Relaxed structures from a DFT study of B on Ta's site in SrBi2Ta2O9 (Cmc21)

They can include metastable forms and reference structures, such as a clean host or a free molecule. Learned potentials proposed many of the starting structures, and made any amorphous part.

A periodic cell (BBi36O162Sr18Ta35, charge -2), relaxed in r2SCAN:
252
Lattice="12.5713 8.3291 0 12.5713 -8.3291 0 0 0 -16.6749" pbc="T T T"
Sr 12.745 -6.918 -16.53
Bi 5.033 1.531 -16.381
Bi 7.551 -1.218 -16.286
Bi 17.593 -1.199 -16.294
Bi 20.138 1.594 -16.254
Bi 7.521 4.354 -16.264
Bi 17.587 4.37 -16.322
O 10.416 -2.649 -15.57
O 14.761 -2.596 -15.606
O 22.845 0.113 -15.57
O 2.055 -0.048 -15.528
O 14.698 2.842 -15.506
O 10.482 2.885 -15.539
O 14.236 5.544 -15.458
O 10.807 -5.449 -15.364
O 14.354 -5.367 -15.406
O 10.916 0.068 -15.39
O 14.247 0.069 -15.39
O 10.909 5.65 -15.377
O 6.293 -2.666 -15.112
O 18.846 -2.655 -15.119
O 6.267 0.091 -15.106
O 18.867 0.106 -15.099
O 6.196 2.815 -15.066
O 18.816 2.917 -15.123
O 21.08 1.88 -14.162
O 12.59 -1.712 -14.095
O 8.649 -0.98 -14.12
O 16.513 -0.959 -14.099
O 12.58 3.924 -14.054
O 8.637 4.557 -14.125
O 16.52 4.58 -14.138
O 12.3 -7.152 -14.026
Ta 10.498 -1.396 -14.023
Ta 14.671 -1.402 -14.03
Sr 12.585 1.414 -13.99
Ta 22.977 1.363 -13.99
Ta 10.5 4.211 -14.017
Ta 14.676 4.206 -14.038
Sr 12.722 7.102 -14.033
Sr 12.675 -4.354 -13.948
Bi 7.516 -4.344 -13.564
Bi 20.078 -1.59 -13.518
Bi 5.008 -1.509 -13.522
Bi 7.541 1.223 -13.538
Bi 17.583 1.207 -13.522
Bi 17.468 -4.486 -13.439
O 3.924 1.688 -13.431
B 2.681 1.479 -12.925
O 14.742 -2.924 -12.791
O 22.814 -0.117 -12.753
O 10.457 2.702 -12.764
O 10.451 -2.854 -12.736
O 14.693 2.74 -12.732
O 14.312 5.609 -12.681
O 10.712 -5.617 -12.569
O 10.914 -0.06 -12.633
O 14.255 -0.068 -12.627
O 2.221 0.188 -12.591
O 10.882 5.508 -12.613
O 14.448 -5.772 -12.51
O 18.814 -2.874 -12.305
O 6.274 -2.83 -12.328
O 6.288 -0.079 -12.322
O 18.863 -0.083 -12.325
O 6.332 2.688 -12.279
O 18.823 2.716 -12.324
O 12.63 -4.008 -11.38
O 8.644 0.99 -11.36
O 16.512 1.001 -11.36
O 12.577 7.248 -11.382
Sr 12.575 -6.912 -11.256
O 21.19 -1.822 -11.255
O 3.952 -1.713 -11.323
Ta 10.485 1.382 -11.253
O 12.581 1.658 -11.323
O 8.574 -4.457 -11.217
O 16.556 -4.52 -11.241
Ta 10.417 -4.185 -11.234
Ta 14.688 -4.179 -11.204
Sr 12.572 -1.431 -11.22
Ta 23.026 -1.399 -11.244
Ta 2.104 -1.332 -11.244
Ta 14.665 1.378 -11.247
Sr 12.603 4.184 -11.24
Bi 7.554 -1.244 -10.764
Bi 17.609 -1.238 -10.757
Bi 7.536 4.344 -10.762
Bi 17.603 4.356 -10.769
Bi 5.078 1.529 -10.742
Bi 20.092 1.57 -10.744
O 10.547 -2.683 -9.977
O 14.676 -2.667 -9.999
O 23.046 0.094 -9.984
O 10.464 2.867 -9.983
O 14.698 2.865 -9.974
O 2.091 0.077 -9.893
O 10.896 0.064 -9.852
O 14.276 5.644 -9.878
O 10.88 -5.471 -9.826
O 14.29 -5.464 -9.779
O 14.266 0.067 -9.847
O 10.92 5.625 -9.846
O 6.306 -2.689 -9.554
O 18.875 0.09 -9.565
O 18.818 2.869 -9.551
O 18.833 -2.697 -9.538
O 6.304 0.067 -9.55
O 6.328 2.852 -9.514
O 8.64 -1.029 -8.577
O 16.523 -1.005 -8.56
O 21.197 1.778 -8.577
O 12.589 3.931 -8.551
O 8.644 4.574 -8.558
O 16.517 4.582 -8.564
O 12.558 -7.161 -8.511
Ta 10.481 -6.924 -8.46
O 12.591 -1.627 -8.518
Ta 10.488 -1.372 -8.46
O 3.957 1.762 -8.486
Ta 10.486 4.192 -8.469
Ta 14.67 4.193 -8.467
Ta 14.681 -6.912 -8.426
Sr 12.559 -4.153 -8.408
Ta 14.673 -1.365 -8.447
Sr 12.577 1.411 -8.439
Sr 12.583 6.978 -8.432
Bi 17.616 -4.351 -7.975
Bi 7.539 -4.348 -7.978
Bi 5.034 -1.567 -7.968
Bi 20.122 -1.573 -7.968
Bi 7.552 1.212 -7.959
Bi 17.604 1.206 -7.963
O 10.463 -2.86 -7.201
O 14.701 -2.876 -7.219
O 2.094 -0.065 -7.159
O 23.02 -0.088 -7.206
O 10.471 2.702 -7.208
O 14.694 2.714 -7.2
O 10.884 -0.05 -7.071
O 14.277 -0.049 -7.066
O 10.891 5.5 -7.066
O 14.264 5.516 -7.079
O 10.858 -5.612 -7.047
O 14.249 -5.606 -7.027
O 6.301 -2.874 -6.778
O 18.855 -2.881 -6.774
O 6.282 -0.098 -6.765
O 18.88 -0.097 -6.777
O 6.312 2.679 -6.758
O 18.847 2.681 -6.776
O 16.519 -4.555 -5.756
O 8.621 -4.536 -5.774
O 3.946 -1.77 -5.783
O 21.203 -1.782 -5.788
O 8.63 1.007 -5.788
O 16.525 1.014 -5.788
O 12.575 1.647 -5.764
Ta 10.472 -4.17 -5.663
Ta 14.673 -4.169 -5.669
O 12.566 -3.9 -5.749
Ta 2.1 -1.391 -5.668
Ta 10.479 1.387 -5.68
Ta 14.678 1.393 -5.67
Sr 12.575 4.166 -5.653
Ta 10.478 6.942 -5.671
O 12.565 7.193 -5.747
Sr 12.565 -6.943 -5.638
Sr 12.57 -1.383 -5.645
Bi 7.547 -1.216 -5.178
Bi 17.619 -1.21 -5.18
Bi 5.038 1.575 -5.178
Bi 20.13 1.576 -5.175
Bi 7.554 4.339 -5.178
Bi 17.608 4.337 -5.183
O 14.686 -2.65 -4.457
O 10.43 -2.659 -4.434
O 2.12 0.095 -4.413
O 23.017 0.109 -4.433
O 10.441 2.875 -4.433
O 14.702 2.874 -4.423
O 10.879 -5.466 -4.259
O 14.262 -5.472 -4.265
O 10.869 0.079 -4.283
O 14.265 0.083 -4.29
O 10.872 5.621 -4.277
O 14.258 5.611 -4.292
O 6.292 -2.671 -4.006
O 18.864 -2.671 -4.003
O 6.287 0.102 -3.982
O 18.883 0.109 -3.997
O 6.32 2.86 -3.979
O 18.846 2.873 -3.998
O 12.562 -7.195 -2.998
O 12.557 -1.612 -2.995
O 8.621 -0.981 -2.981
O 16.527 -1.006 -3.01
O 3.938 1.773 -2.988
O 21.217 1.81 -3.005
O 12.565 3.889 -3.005
O 8.628 4.542 -2.998
O 16.518 4.583 -2.99
Ta 10.494 -6.929 -2.865
Ta 14.658 -6.923 -2.881
Ta 10.475 -1.379 -2.89
Ta 14.679 -1.378 -2.897
Sr 12.574 1.388 -2.868
Ta 10.482 4.176 -2.891
Ta 14.664 4.191 -2.882
Sr 12.57 6.955 -2.856
Sr 12.583 -4.147 -2.835
Bi 7.569 -4.349 -2.387
Bi 17.574 -4.328 -2.401
Bi 5.011 -1.58 -2.401
Bi 20.14 -1.59 -2.38
Bi 7.544 1.208 -2.417
Bi 17.624 1.209 -2.4
O 10.454 -2.88 -1.669
O 14.656 -2.855 -1.698
O 2.112 -0.102 -1.659
O 22.95 -0.134 -1.683
O 10.456 2.674 -1.645
O 14.7 2.695 -1.63
O 10.909 -5.65 -1.463
O 14.263 -5.613 -1.494
O 10.877 -0.065 -1.489
O 14.27 -0.053 -1.506
O 10.889 5.472 -1.502
O 14.206 5.476 -1.538
O 18.852 -2.908 -1.225
O 6.317 -2.847 -1.217
O 6.243 -0.054 -1.177
O 18.867 -0.126 -1.219
O 6.252 2.634 -1.212
O 18.838 2.699 -1.224
O 8.633 -4.548 -0.259
O 16.571 -4.536 -0.297
O 12.559 -3.9 -0.188
O 21.209 -1.894 -0.238
O 3.973 -1.776 -0.245
O 8.635 1.007 -0.181
O 16.52 0.995 -0.207
O 12.582 1.644 -0.203
O 12.509 7.225 -0.208
Ta 10.503 -4.188 -0.097
Ta 14.713 -4.194 -0.079
Ta 2.12 -1.366 -0.094
Sr 12.592 -1.408 -0.091
Ta 23.054 -1.379 -0.113
Ta 10.481 1.378 -0.108
Ta 14.672 1.373 -0.113
Sr 12.569 4.16 -0.097

A periodic cell (BBi36O162Sr18Ta35), relaxed in r2SCAN with forces of up to 0.19 eV/Å left:
252
Lattice="12.5713 8.3291 0 12.5713 -8.3291 0 0 0 -16.6749" pbc="T T T"
Ta 2.105 -1.306 -16.637
Bi 5.069 1.559 -16.496
Bi 7.544 -1.193 -16.27
Bi 17.574 -1.168 -16.293
Bi 20.111 1.584 -16.335
Bi 7.506 4.351 -16.274
Bi 17.594 4.357 -16.28
O 14.189 -5.371 -15.567
O 14.733 -2.617 -15.579
O 10.436 -2.709 -15.524
O 23.094 0.071 -15.502
O 10.436 2.837 -15.518
O 14.681 2.872 -15.529
O 10.954 -5.525 -15.39
O 10.883 0.044 -15.405
O 14.264 0.088 -15.389
O 10.835 5.578 -15.403
O 14.271 5.607 -15.351
O 2.094 0.074 -15.23
O 6.307 -2.688 -15.08
O 18.797 -2.694 -15.074
O 6.24 0.118 -15.124
O 18.875 0.101 -15.099
O 6.198 2.843 -15.124
O 18.855 2.879 -15.108
O 12.587 -1.655 -14.095
O 8.631 -1.015 -14.129
O 16.527 -0.966 -14.12
O 21.241 1.748 -14.094
O 12.548 3.915 -14.083
O 8.584 4.514 -14.121
O 16.516 4.545 -14.084
O 12.771 -7.324 -13.993
Ta 10.482 -6.933 -14.018
Sr 12.688 -4.227 -14.015
Ta 10.486 -1.394 -14.02
Ta 14.676 -1.377 -14.025
Sr 12.564 1.392 -13.982
Ta 10.438 4.149 -14.01
Ta 14.665 4.156 -13.992
Sr 12.484 6.834 -13.958
B 1.65 0.711 -13.925
O 15.117 -6.466 -13.496
Bi 7.528 -4.314 -13.519
Bi 17.605 -4.245 -13.51
Bi 4.996 -1.579 -13.511
Bi 20.106 -1.539 -13.511
Bi 7.51 1.223 -13.544
Bi 17.601 1.219 -13.516
O 14.757 -2.859 -12.763
O 1.91 -0.288 -12.842
O 14.693 2.634 -12.774
O 10.478 -2.868 -12.742
O 23.039 -0.09 -12.74
O 10.438 2.67 -12.746
O 10.935 -5.632 -12.636
O 14.271 -5.635 -12.629
O 10.878 -0.074 -12.62
O 14.261 -0.075 -12.61
O 14.235 5.385 -12.554
O 10.81 5.466 -12.606
O 6.236 2.657 -12.382
O 6.289 -2.874 -12.325
O 18.817 -2.87 -12.343
O 6.254 -0.094 -12.344
O 18.87 -0.09 -12.323
O 18.855 2.688 -12.323
O 12.646 -3.971 -11.368
O 3.923 -1.775 -11.366
Sr 12.616 -6.984 -11.257
O 8.663 -4.564 -11.34
O 16.539 -4.566 -11.339
Ta 10.504 -4.2 -11.254
O 21.153 -1.77 -11.339
O 8.613 0.989 -11.336
O 16.519 0.999 -11.317
O 12.563 1.628 -11.305
Ta 14.637 6.922 -11.278
Ta 14.702 -4.157 -11.22
Sr 12.579 -1.414 -11.217
Ta 23.017 -1.401 -11.219
Ta 10.462 1.357 -11.232
Ta 14.662 1.367 -11.235
Sr 12.528 4.145 -11.182
O 12.511 7.12 -11.243
Bi 7.531 -1.2 -10.751
Bi 17.581 -1.177 -10.71
Bi 5.008 1.564 -10.736
Bi 20.121 1.573 -10.731
Bi 17.59 4.339 -10.73
Bi 7.551 4.353 -10.702
O 10.534 -2.731 -9.969
O 14.715 -2.682 -9.974
O 2.105 0.081 -9.998
O 22.986 0.074 -9.957
O 10.441 2.837 -9.957
O 14.672 2.856 -9.97
O 10.918 -5.516 -9.86
O 14.292 -5.489 -9.831
O 10.881 0.034 -9.848
O 14.259 0.049 -9.84
O 10.809 5.595 -9.827
O 14.26 5.607 -9.832
O 6.295 2.868 -9.557
O 6.287 -2.676 -9.549
O 18.838 -2.672 -9.543
O 6.269 0.094 -9.546
O 18.874 0.11 -9.533
O 18.851 2.883 -9.544
O 8.633 -1.034 -8.578
O 16.526 -0.982 -8.553
O 3.951 1.756 -8.556
O 21.212 1.807 -8.559
O 8.593 4.524 -8.556
O 12.576 -7.203 -8.533
Ta 10.486 -6.924 -8.459
Ta 14.668 -6.933 -8.467
O 12.588 -1.634 -8.513
Ta 10.481 -1.387 -8.457
O 12.548 3.927 -8.524
Ta 14.665 4.195 -8.467
O 16.519 4.543 -8.549
Sr 12.583 -4.156 -8.43
Ta 14.671 -1.357 -8.436
Sr 12.57 1.402 -8.428
Ta 10.456 4.17 -8.44
Sr 12.559 6.935 -8.435
Bi 7.55 -4.328 -7.957
Bi 17.598 -4.338 -7.958
Bi 5.027 -1.562 -7.956
Bi 20.111 -1.551 -7.951
Bi 7.537 1.215 -7.961
Bi 17.605 1.237 -7.944
O 10.461 -2.867 -7.191
O 14.703 -2.868 -7.208
O 2.119 -0.075 -7.17
O 23.03 -0.076 -7.183
O 10.433 2.688 -7.182
O 14.672 2.706 -7.189
O 10.891 -5.607 -7.064
O 14.271 -5.61 -7.072
O 10.866 -0.06 -7.067
O 14.283 -0.046 -7.056
O 10.853 5.49 -7.051
O 14.267 5.497 -7.053
O 6.299 -2.865 -6.76
O 18.841 -2.867 -6.768
O 6.271 -0.092 -6.766
O 18.878 -0.081 -6.763
O 6.302 2.684 -6.777
O 18.858 2.691 -6.758
O 8.633 -4.552 -5.773
O 16.529 -4.545 -5.777
O 12.58 -3.914 -5.75
O 3.946 -1.781 -5.768
O 21.195 -1.763 -5.768
O 8.618 1.008 -5.763
O 16.521 1.028 -5.762
O 12.565 1.649 -5.759
Ta 10.483 -4.179 -5.672
Ta 14.676 -4.175 -5.681
Sr 12.571 -1.384 -5.654
Ta 10.47 1.377 -5.669
Ta 14.671 1.419 -5.659
Ta 10.475 6.941 -5.663
Ta 14.671 6.933 -5.666
O 12.571 7.185 -5.746
Sr 12.581 -6.952 -5.649
Sr 12.577 4.17 -5.639
Bi 7.538 -1.212 -5.183
Bi 17.601 -1.189 -5.182
Bi 5.027 1.577 -5.177
Bi 20.135 1.586 -5.165
Bi 17.605 4.346 -5.169
Bi 7.548 4.356 -5.19
O 10.45 -2.687 -4.418
O 14.688 -2.669 -4.443
O 23.023 0.089 -4.401
O 10.471 2.866 -4.396
O 14.686 2.878 -4.381
O 10.887 -5.495 -4.278
O 14.285 -5.511 -4.307
O 2.128 0.048 -4.35
O 10.869 0.065 -4.285
O 14.239 0.081 -4.299
O 10.883 5.62 -4.269
O 14.264 5.613 -4.268
O 6.287 -2.661 -3.976
O 18.858 -2.657 -3.995
O 6.267 0.097 -3.985
O 18.877 0.111 -3.982
O 6.312 2.877 -4.001
O 18.862 2.886 -3.973
O 12.584 -7.203 -2.979
O 12.548 -1.612 -2.98
O 8.617 -0.965 -3.002
O 16.524 -0.965 -3.016
O 3.958 1.779 -2.974
O 21.218 1.802 -2.968
O 8.628 4.568 -2.988
O 16.533 4.577 -2.98
Ta 10.498 -6.924 -2.873
Ta 14.673 -6.909 -2.872
Sr 12.586 -4.129 -2.885
Ta 10.472 -1.38 -2.893
Ta 14.671 -1.349 -2.915
Sr 12.569 1.422 -2.874
O 12.583 3.956 -2.924
Ta 10.473 4.189 -2.887
Ta 14.672 4.233 -2.843
Sr 12.597 6.953 -2.83
Bi 7.57 1.198 -2.454
Bi 7.571 -4.329 -2.369
Bi 17.588 -4.295 -2.428
Bi 5.01 -1.579 -2.394
Bi 20.114 -1.552 -2.401
Bi 17.601 1.227 -2.417
O 10.382 -2.871 -1.65
O 14.666 -2.804 -1.692
O 14.256 -5.53 -1.585
O 23.025 -0.096 -1.622
O 10.451 2.701 -1.625
O 14.695 2.729 -1.608
O 10.926 -5.627 -1.49
O 10.872 -0.057 -1.506
O 2.115 0.036 -1.468
O 14.27 -0.018 -1.524
O 10.879 5.508 -1.488
O 14.336 5.559 -1.454
O 18.844 -2.86 -1.217
O 6.292 -2.845 -1.188
O 18.871 -0.069 -1.211
O 6.245 -0.031 -1.206
O 6.297 2.679 -1.249
O 18.842 2.7 -1.199
O 16.57 -4.545 -0.31
O 12.528 -3.825 -0.268
O 8.659 -4.603 -0.226
O 21.188 -1.767 -0.174
O 8.621 0.996 -0.222
O 16.52 1.001 -0.205
O 12.568 1.643 -0.193
Ta 10.527 -4.176 -0.119
Ta 14.712 -4.162 -0.131
O 3.947 -1.702 -0.122
Sr 12.598 -1.367 -0.102
Ta 10.469 1.37 -0.119
Ta 14.667 1.387 -0.116
Sr 12.59 4.174 -0.08
Ta 10.47 6.926 -0.109
O 12.594 7.177 -0.136
Sr 12.688 -6.93 -0.012

A periodic cell (BBi36O162Sr18Ta35, charge +2), relaxed in r2SCAN with forces of up to 0.16 eV/Å left:
252
Lattice="12.5713 8.3291 0 12.5713 -8.3291 0 0 0 -16.6749" pbc="T T T"
Sr 12.664 -6.955 -16.668
Bi 5.107 1.518 -16.522
Bi 20.051 1.527 -16.374
Bi 7.547 -1.23 -16.287
Bi 17.549 -1.176 -16.277
Bi 7.507 4.342 -16.276
Bi 17.597 4.337 -16.312
O 10.547 -2.771 -15.469
O 14.783 -2.636 -15.527
O 23.025 0.035 -15.477
O 10.43 2.787 -15.495
O 14.674 2.845 -15.506
O 10.891 -5.591 -15.376
O 10.883 0.009 -15.412
O 14.251 0.073 -15.399
O 10.764 5.536 -15.417
O 14.242 5.567 -15.387
O 2.068 0.009 -15.291
O 14.304 -5.403 -15.17
O 6.313 -2.724 -15.097
O 18.805 -2.697 -15.072
O 6.26 0.102 -15.141
O 18.872 0.091 -15.109
O 6.232 2.804 -15.119
O 18.84 2.857 -15.114
O 8.624 -1.086 -14.16
O 12.781 -7.446 -14.06
O 12.612 -1.614 -14.06
O 16.538 -0.932 -14.137
B 1.513 0.424 -14.058
O 12.524 3.927 -14.069
O 8.549 4.457 -14.104
O 16.511 4.541 -14.096
O 15.025 -5.899 -13.993
Sr 12.495 -4.104 -14.012
Ta 10.472 -1.382 -14.011
Ta 14.679 -1.347 -14.007
Sr 12.556 1.394 -13.979
Ta 22.948 1.369 -14.004
O 21.154 1.694 -14.007
Ta 10.397 4.107 -14.002
Ta 14.67 4.15 -14.006
Sr 12.397 6.713 -13.978
Bi 7.497 -4.305 -13.561
Bi 7.479 1.255 -13.572
Bi 17.643 -4.21 -13.528
Bi 4.996 -1.576 -13.52
Bi 20.102 -1.521 -13.5
Bi 17.597 1.232 -13.511
O 2.043 -0.1 -12.875
O 14.248 -5.486 -12.836
O 10.501 -2.862 -12.716
O 14.78 -2.784 -12.712
O 23.043 -0.109 -12.735
O 10.42 2.647 -12.725
O 14.672 2.699 -12.72
O 10.923 -5.652 -12.647
O 10.847 -0.075 -12.614
O 14.286 -0.023 -12.617
O 10.768 5.44 -12.597
O 14.236 5.474 -12.626
O 6.258 -0.094 -12.357
O 6.239 2.658 -12.4
O 6.288 -2.874 -12.341
O 18.825 -2.846 -12.33
O 18.877 -0.07 -12.326
O 18.837 2.719 -12.308
O 16.534 -4.583 -11.385
O 12.664 -3.972 -11.37
O 3.924 -1.747 -11.413
Sr 12.655 -6.976 -11.33
O 8.664 -4.563 -11.311
O 21.156 -1.741 -11.308
O 8.605 0.985 -11.264
O 16.529 1.026 -11.309
O 12.565 1.615 -11.29
Ta 14.642 6.928 -11.293
O 12.549 7.141 -11.318
Ta 10.494 -4.212 -11.242
Ta 14.713 -4.111 -11.219
Sr 12.58 -1.398 -11.218
Ta 10.448 1.352 -11.21
Ta 14.668 1.374 -11.217
Sr 12.553 4.137 -11.208
Ta 10.448 6.917 -11.213
Bi 7.536 -1.184 -10.768
Bi 20.13 1.58 -10.751
Bi 17.62 4.319 -10.75
Bi 17.584 -1.17 -10.692
Bi 5.018 1.577 -10.726
Bi 7.563 4.363 -10.688
O 2.107 0.074 -10.009
O 10.948 -5.534 -9.873
O 14.31 -5.528 -9.915
O 10.553 -2.76 -9.936
O 14.755 -2.704 -9.94
O 23.031 0.057 -9.943
O 10.459 2.829 -9.938
O 14.67 2.854 -9.937
O 14.3 5.617 -9.869
O 10.896 0.014 -9.84
O 14.279 0.041 -9.837
O 10.857 5.594 -9.836
O 6.293 -2.677 -9.558
O 6.308 2.872 -9.555
O 18.841 -2.667 -9.532
O 6.271 0.089 -9.541
O 18.891 0.115 -9.528
O 18.86 2.882 -9.547
O 8.646 -1.055 -8.559
O 16.536 -0.969 -8.551
O 3.96 1.759 -8.573
O 21.233 1.816 -8.57
O 8.618 4.533 -8.576
O 12.599 -7.192 -8.522
Ta 10.505 -6.926 -8.467
O 12.625 -1.649 -8.513
Ta 10.487 -1.395 -8.454
Ta 2.104 1.39 -8.477
O 12.563 3.943 -8.522
Ta 14.682 4.204 -8.466
O 16.53 4.545 -8.524
Sr 12.599 -4.169 -8.441
Ta 14.677 -1.355 -8.414
Sr 12.577 1.409 -8.439
Ta 10.482 4.171 -8.439
Sr 12.575 6.947 -8.441
Bi 7.564 -4.337 -7.97
Bi 5.039 -1.569 -7.982
Bi 20.11 -1.542 -7.957
Bi 7.545 1.215 -7.974
Bi 17.61 1.234 -7.954
Bi 17.602 -4.344 -7.943
O 14.735 -2.841 -7.151
O 2.141 -0.065 -7.169
O 23.037 -0.062 -7.169
O 10.463 2.701 -7.157
O 14.681 2.726 -7.164
O 10.911 -5.599 -7.067
O 14.298 -5.595 -7.09
O 10.511 -2.846 -7.145
O 10.897 -0.058 -7.07
O 14.285 -0.035 -7.053
O 10.857 5.505 -7.058
O 14.268 5.517 -7.069
O 6.311 -2.86 -6.759
O 18.846 -2.863 -6.762
O 6.292 -0.11 -6.772
O 18.88 -0.081 -6.76
O 6.312 2.665 -6.778
O 18.87 2.69 -6.764
O 8.649 -4.553 -5.77
O 16.547 -4.584 -5.769
O 3.95 -1.796 -5.752
O 8.639 0.984 -5.768
O 16.527 1.021 -5.763
Ta 10.495 -4.198 -5.667
Ta 14.694 -4.19 -5.665
O 12.619 -3.939 -5.716
O 21.197 -1.76 -5.747
Sr 12.581 -1.41 -5.658
Ta 10.483 1.356 -5.67
Ta 14.681 1.418 -5.675
O 12.585 1.628 -5.727
Sr 12.573 4.164 -5.654
Ta 10.478 6.94 -5.667
Ta 14.676 6.93 -5.664
O 12.58 7.191 -5.745
Sr 12.602 -6.952 -5.646
Bi 7.539 -1.235 -5.23
Bi 17.607 -1.2 -5.19
Bi 5.045 1.554 -5.179
Bi 20.128 1.571 -5.177
Bi 17.593 4.35 -5.205
Bi 7.563 4.361 -5.194
O 10.477 -2.735 -4.364
O 14.749 -2.72 -4.376
O 23.047 0.073 -4.374
O 10.48 2.828 -4.378
O 14.697 2.854 -4.368
O 10.905 -5.513 -4.275
O 14.32 -5.52 -4.258
O 2.124 0.038 -4.334
O 10.881 0.018 -4.277
O 14.283 0.05 -4.288
O 10.888 5.598 -4.285
O 14.257 5.596 -4.282
O 6.298 -2.689 -3.992
O 18.834 -2.698 -3.985
O 6.303 0.066 -3.995
O 18.872 0.104 -3.988
O 6.321 2.869 -4
O 18.852 2.879 -3.984
O 12.616 -1.66 -2.973
O 16.537 -0.968 -2.977
O 3.979 1.723 -2.957
O 21.224 1.807 -2.968
O 8.627 4.561 -3.005
O 16.518 4.591 -2.991
O 12.594 -7.175 -2.939
Ta 10.496 -6.932 -2.874
Sr 12.608 -4.183 -2.863
Ta 10.499 -1.402 -2.886
Ta 14.678 -1.34 -2.928
O 8.65 -1.038 -2.914
Ta 2.123 1.395 -2.85
Sr 12.575 1.412 -2.885
O 12.585 3.938 -2.927
Ta 10.471 4.179 -2.898
Ta 14.666 4.2 -2.871
Sr 12.579 6.957 -2.855
Bi 17.646 -4.312 -2.469
Bi 7.525 -4.328 -2.437
Bi 5.012 -1.588 -2.437
Bi 20.124 -1.566 -2.382
Bi 7.605 1.155 -2.447
Bi 17.588 1.201 -2.432
O 10.584 -2.869 -1.561
O 14.733 -2.84 -1.599
O 23.018 -0.082 -1.605
O 10.449 2.703 -1.608
O 14.707 2.716 -1.606
O 10.928 -5.615 -1.471
O 10.926 -0.064 -1.514
O 14.269 -0.053 -1.505
O 2.095 -0.022 -1.486
O 10.865 5.506 -1.507
O 14.294 5.534 -1.47
O 14.334 -5.607 -1.442
O 6.278 -2.86 -1.218
O 18.844 -2.882 -1.228
O 18.884 -0.052 -1.196
O 6.253 -0.049 -1.216
O 6.33 2.667 -1.247
O 18.839 2.7 -1.208
O 8.638 0.947 -0.251
O 16.561 -4.576 -0.172
O 8.652 -4.527 -0.183
O 21.166 -1.769 -0.225
O 3.938 -1.742 -0.152
O 16.518 0.984 -0.197
O 12.57 1.639 -0.192
Ta 10.483 -4.224 -0.101
Ta 14.751 -4.095 -0.143
Sr 12.584 -1.427 -0.09
Ta 10.484 1.35 -0.133
Ta 14.664 1.373 -0.116
Sr 12.55 4.149 -0.09
Ta 10.458 6.915 -0.114
O 12.547 7.157 -0.129
O 12.69 -4.03 -0.049
Ta 14.664 6.923 -0.044
